Crystal & Space group & Theory & C$_{33}$ [GPa] & C$_{44}$ [GPa] & C$_{66}$ [GPa] & experiment \\
\hline
rock-salt TiN & Fm-3m & HSEsol & 694 & 192 & 192 & C44 170 GPa (cubic) \\
In$_2$HgTe$_4$ & I$\bar{4}$2m & MS2 & 34.3 & 17.7 & 23.8 & C33 44.7 GPa (defect stannite, single crystal, 77 K, ultrasonic), C44 21.4 GPa (defect stannite, single crystal, 77 K or room temperature, ultrasonic pulse superposition), C66 24.1 GPa (defect stannite, single crystal, 77 K, ultrasonic) \\
dolomite CaMgC$_2$O$_6$ & - & PBE+D3 & 110 & 40.2 & 66.1 & C33 113 GPa (dolomite, 298 K), C44 39.8 GPa (ultrasonic) \\
cubic AlP & - & BEEF-vdW & 128 & 63.3 & 63.3 & - \\
cubic SrF$_2$ & Fm$\bar{3}$m & r²SCAN+rVV10 & 131 & 33.8 & 33.8 & C44 31.7 GPa (single crystal) \\
C15 NbCr2 & Fd-3m & revPBE+D3 & 329 & 75.5 & 75.5 & - \\
ZB GaAs & - & BLYP & 86.0 & 46.4 & 46.4 & C44 59.4 GPa (at room temperature, on a single crystal) \\
orthorhombic Ni$_2$Si & - & r²SCANh & 383 & 70.1 & 93.7 & - \\